formula	symmetry	theory	result	experiment
Nd5NiBi2	Pbam	r2SCAN	cell volume per atom 30 Å3/atom	-
NbBiO4	P2/c	r2SCAN	cell volume per atom 13 Å3/atom	NbBiO4 (P-1): volume = 13.55 Å³/atom (diffraction)
Pb2InCu	P4/nmm	r2SCAN	net magnetization 0.0 Bohr magnetons per atom	-
BeCuAgSiTe4(103) surface	I-4	r2SCAN+rVV10	specific surface energy 0.6 J m⁻²	-